PBE gives cubic LiMg$_2$Ga (Fm$\bar{3}$m) a mass density of 2.779 g cm⁻³, a mean nearest-neighbour (NN) spacing of 2.897 Å, a lattice constant a of 6.690 Å and an average distance from the Ga site to its 8 nearest neighbors of 2.897 Å. Experimentally, it has a = 6.569 Å (diffraction).

PBE gives beta-Ge3N4 (P63/m) (+3% uniaxial strain along [0001]) a volume of 13.2 Å^3/atom.

PW91 predicts that BaSnS3 (P3m1) (remark: doubtful) has a DOS near E$_F$ (about ±0.2 eV) of 0.266 states/eV per atom.

PBE predicts that cubic TiTaRuCu (F$\bar{4}$3m) ((001) biaxial strain, ε = -0.8%) has a volume of 15.2 Å^3/atom.

SevenNet-l3i5 (machine-learned potential) gives tetragonal NbGe$_2$ (I4/mmm) a bulk elastic modulus of 133 GPa.

WC predicts that orthorhombic MnCo$_2$NiAl$_4$ (Cmmm) (Cmmm ordered phase, 71% dissimilar pairs) has a DOS near E$_F$ (about ±0.4 eV) of 0.558 states/eV per atom, an electron spin polarization in an energy window around E$_F$ of -22.60 % and a maximum atom-resolved spin moment of 1.353 μ_B.

PET-OMat-S (machine-learned potential) predicts that Ag6SiMoO8 (R3) has a C$_{44}$ of 14.51 GPa, a polycrystalline Poisson's ratio ν (Hill average) of 0.384, an isotropic aggregate V$_P$ of 3.227 km s⁻¹, a v$_t$ (polycrystal) of 1.398 km s⁻¹ and a Debye temperature (elastic) of 187.0 K.

rSCAN predicts that orthorhombic ordered Si$_{0.5}$Ge$_{0.5}$ (Pmma) (uniaxial strain ε = +1.2% along [001]) has a calculated energy gap of 0.44 eV. Experimentally, Si0.5Ge0.5 (alloy, amorphous) has an optical gap of 1.43 eV (film, hydrogenated a-Si,Ge:H, about 50 at.% Ge, magnetron sputtered, Tauc plot).

PBE gives hcp Ag (initial structure: hcp) (remark: doubtful: it includes the strain energy of another functional's geometry) an energy per atom referenced to the P63/mmc structure of 0.79 meV/atom.

PBE predicts that tetragonal Sr$_2$TiVO$_6$ (P4/mmm) ((100) biaxial strain, ε$_∥$ = +1.6%, ε$_⊥$ = 0) has a mean nearest-neighbour (NN) spacing of 2.122 Å, a smallest first-neighbour distance of strontium of 2.766 Å and a longest Sr–neighbour distance in the first coordination sphere of 2.810 Å.

PBE predicts that WMoSb2 (P-6m2) has a volume of 20.0 Å^3/atom.

WC gives trigonal CoPdCu (P$\bar{3}$m1) ((0001) biaxial strain, ε = -0.75%) a DOS near E$_F$ (about ±0.2 eV) of 0.910 states/eV per atom, an electron spin polarization in an energy window around E$_F$ of -61.47 % and a maximum atom-resolved spin moment of 1.727 μ_B.

PBE gives trigonal ordered Ga$_{0.5}$Al$_{0.5}$N (P3m1) a directionally averaged hole effective mass (harmonic mean) of 0.682 m_0.

PBEsol gives Mg3SnGe2Si2N8 (P1) (remark: doubtful) a directionally averaged hole effective mass (harmonic mean) of 1.171 m_0.

SevenNet-l3i5 (machine-learned potential) gives trigonal Na$_4$PNF$_2$ (P3m1) a volume of 16.4 Å^3/atom.

rev-vdW-DF2 predicts that tetragonal SnPbSeTe (P4/mmm) (uniaxial strain ε = -1.5% along [001]) has a volume of 31.8 Å^3/atom.

PET-OMat-S (machine-learned potential) predicts that Ag3CdNiSe4 (P-43m) has a volume of 25.3 Å^3/atom.

rigid-ion Morse (force field) predicts that orthorhombic ordered Sn$_{0.25}$Ge$_{0.25}$Si$_{0.5}$O$_2$ (Imm2) ((001) biaxial strain, ε = -1%) has a volume of 9.4 Å^3/atom.

SevenNet-0 (machine-learned potential) predicts that tetragonal Ni$_4$CuIn$_5$ (P4/m) (remark: without LO-TO splitting) has an ω$_{max}$(Γ) of 191 cm⁻¹.

SCAN predicts that tetragonal K$_2$TaSbO$_6$ (P4/mmm) (remark: doubtful: it includes the strain energy of another functional's geometry) has an E$_{form}$ of -2.36 eV atom⁻¹.

PBEsol predicts that LaGa2 (P6/mmm) (on the lattice of LaCu2) has a DOS near E$_F$ (about ±0.2 eV) of 0.560 states/eV per atom and an average Fermi velocity of 4.576 10⁵ m/s.

PBE predicts that rocksalt SnAs (Fm$\bar{3}$m) (under an applied pressure of 4 GPa) has a calculated energy gap of 0.00 eV.

MACE-MPA-0 (machine-learned potential) predicts that hexagonal ordered Ba$_{0.5}$Sr$_{0.5}$MnO$_3$ (P$\bar{6}$m2) (uniaxial strain ε = -2.4% along [1$\bar{1}$00]) (remark: not the ground state) has a strain-induced change in total energy of 3.456 meV/atom and a σ (uniaxial, tension positive) of -3.382 GPa.

PET-OMAD-S (machine-learned potential) gives SnSi2O6 (C2) a G$_{VRH}$ of 22.88 GPa and a polycrystalline Young's modulus (Hill) of 53.82 GPa.

LDA predicts that rhombohedral ordered Sn$_{0.2}$Si$_{0.8}$C (R3m) ((10$\bar{1}$0) biaxial strain, ε$_∥$ = +2.4%, ε$_⊥$ = 0) has a calculated energy gap of 0.81 eV.

PBE+D3(BJ) predicts that SnMgO2 (P4mm) has a calculated energy gap of 1.46 eV.

revPBE predicts that TaNbC2 (P4/mmm) has a DOS near E$_F$ (about ±0.2 eV) of 0.336 states/eV per atom and an average Fermi velocity of 8.669 10⁵ m/s.

EAM (force field) predicts that trigonal FePtNi (P3m1) has a C$_{44}$ of 44.56 GPa, a polycrystalline Poisson's ratio ν (Hill average) of 0.372, an isotropic aggregate V$_P$ of 4.068 km s⁻¹, a v$_t$ (polycrystal) of 1.836 km s⁻¹ and a Debye temperature (elastic) of 268.2 K.

PBE+D3(BJ) gives trigonal HfSnS$_2$Se$_2$ (P3m1) ((0001) biaxial strain, ε = -1.2%) a volume of 23.1 Å^3/atom.

r2SCAN predicts that orthorhombic ordered PbZr$_{0.5}$Hf$_{0.5}$O$_3$ (Pmm2) (remark: doubtful: it includes the strain energy of another functional's geometry) has an E$_{form}$ of -2.82 eV atom⁻¹.

PBEsol gives Fe2Ni5 (C2/m) a net magnetization of 1.17 μB per atom.

SevenNet-l3i5 (machine-learned potential) gives sapphire (Al$_2$O$_3$) an E$_{form}$ of -3.02 eV atom⁻¹. Experiment gives it a formation enthalpy of -1675.7 kJ/mol (α).